Computed values

evGW0@r2SCAN run on ordered In0.25Sc0.25Al0.5N [P3m1, trigonal], on the lattice of InGaAl2N4 finished: computed smallest direct gap = 3.017 eV
WC run on Al4InGaP4As2 [Cm, monoclinic] finished: computed smallest direct gap = 1.593 eV
QSGW run on LaAlP2O6 [R-3m, rhombohedral], at 5 GPa (remark: doubtful: the k-points may have missed a band edge, or a crossing of bands) finished: computed smallest direct gap = 6.359 eV
HSE06+D3 run on ordered Ga0.5Al0.5Se0.875S0.125 [P3m1, trigonal], +1.5% biaxial strain in the (0001) plane finished: computed smallest direct gap = 1.678 eV, E_strained − E_unstrained = 4.180 meV per atom, mean in-plane stress (negative in compression) = 1.795 GPa
BEEF-vdW run on Kr [Fm-3m] finished: computed smallest direct gap = 7.063 eV; vs lab value: Kr (solid, Fm-3m): band gap 11.6 eV (single crystal)
HSE06+D3 run on C3H9ClSn [P21/m] finished: computed smallest direct gap = 6.057 eV
N12-SX run on BaPd2Te4 [P21/m, monoclinic] finished: computed smallest direct gap = 0.983 eV
HSE06 run on Pb2CdZnSe4 [P3m1] finished: computed smallest direct gap = 1.941 eV
rev-vdW-DF2 run on Mg3Sn2ZnO6 [P4mm] finished: computed smallest direct gap = 2.003 eV
HSE12s run on C6H8N2O2 [P21/c, monoclinic], at 2 GPa finished: computed smallest direct gap = 3.271 eV
ωB97X run on Ba3ZnP2O [P4/mmm] finished: computed smallest direct gap = 5.705 eV
r2SCAN+D3(BJ) run on C18H12N4 [P-1], +1.5% biaxial strain in the (001) plane finished: computed smallest direct gap = 1.700 eV
r²SCAN run on MgZn4STe4 [I-4m2], +4.5% uniaxial strain along [110], other dimensions held finished: computed smallest direct gap = 1.630 eV
CAM-B3LYP run on C10H10F6IN2P [C2/m], -0.5% biaxial strain in the (100) plane finished: computed smallest direct gap = 7.789 eV
HSEsol run on beta-CuCNS [R3m, rhombohedral], -3% biaxial strain in the (10-10) plane finished: computed smallest direct gap = 3.156 eV; vs lab value: CuCNS (rhombohedral beta-CuCNS, R3m): smallest direct gap 3.84 eV (film, UV-vis absorption)
HSE06 run on BeCaO2 [I-42d], +1% biaxial strain in the (001) plane finished: computed smallest direct gap = 6.611 eV, median optical excitation energy = 11.87 eV, E_strained − E_unstrained = 1.462 meV per atom, mean in-plane stress (negative in compression) = 2.276 GPa
HSE12s run on ordered Zr0.5Ti0.5S0.5Se1.5 [Pm, monoclinic], +1.5% uniaxial strain along [001] finished: computed smallest direct gap = 0.819 eV
SCAN+rVV10 run on FeGe2 [P42/mnm] (remark: doubtful: the gap is so narrow that the bands may be crossed or inverted) finished: computed smallest direct gap = 0.812 eV
HSE06 run on MgZrN2 [P3m1, trigonal] finished: computed smallest direct gap = 4.184 eV, harmonic average of the effective mass of holes over crystal directions = 0.545 mₑ, G_VRH = 75.05 GPa, E_VRH = 197.8 GPa, elastic tensor component C11 = 351.2 GPa, elastic tensor component C12 = 133.0 GPa
HSE06+D3(BJ) run on C8H12S4 [P-1, triclinic] finished: computed smallest direct gap = 2.708 eV
LDA run on ordered GaTe0.5Se0.25S0.25 [R3m, rhombohedral] finished: computed smallest direct gap = 0.352 eV
TPSSh run on C16H10O4S10 [P-1, triclinic], at 1 GPa finished: computed smallest direct gap = 1.340 eV
HSE06@PBE run on W2S3Se [Cm], +1.2% biaxial strain in the (100) plane finished: computed smallest direct gap = 2.038 eV
HSE06+D3 run on zinc aluminum selenide [R-3m, rhombohedral] finished: computed smallest direct gap = 2.143 eV, harmonic average of the effective mass of holes over crystal directions = 0.653 mₑ; vs lab value: ZnAl2Se4 (I-4): band gap 3.52 eV (13 K, optical energy gap)